First-principles data

Q: What does PBE+D3(BJ) give for CdHgZnTe$_{3}$ in Imm2, no. 44 (remark: doubtful: it includes the strain energy of another functional's geometry)?
A: The formation energy is -0.24 eV/atom.

Q: What does r2SCAN meta-GGA give for the (110) TiVGe$_{2}$Si$_{2}$ surface in F222, no. 22 (4.2 Å thick layer)?
A: The work function is 4.59 eV.

Q: What does HSE06 hybrid DFT give for the (11$\bar{2}$0) InGaP$_{2}$ surface in P3m1, no. 156 (6.1 Å thick layer)?
A: The ionization potential is 5.95 eV.

Task: estimate the HSE06@PBE result for MgZn$_{2}$O$_{3}$ in P3m1, no. 156.
Answer: computed widest gap near the Fermi level 2.996 eV and computed gap between filled and empty levels 2.996 eV
Experimentally, MgZn2O3 (alloy, P63mc) has a band gap of 3.99 eV (film, optical transmission).

Task: estimate the DFT (PBEsol) result for Na5Cl4Br in R-3m.
Answer: lattice constant a 4.000 Å and lattice constant c 49.00 Å

Q: What does HSE06 hybrid DFT give for antifluorite K2ReCl6 in Fm-3m (remark: not the ground state)?
A: The computed band gap is 2.87 eV.

Task: estimate the DFT (PBEsol) result for TaCo$_{2}$Al in P4/mmm, no. 123.
Answer: volume 12.5 Å³/atom

Task: estimate the DFT (PBEsol) result for the C$_\text{i}^{0}$ defect in Zr$_{6}$CN$_{5}$ in P$\bar{3}$m1, no. 164 (36 atoms per supercell).
Answer: density of states within about 0.4 eV of the Fermi level 0.293 states/eV per atom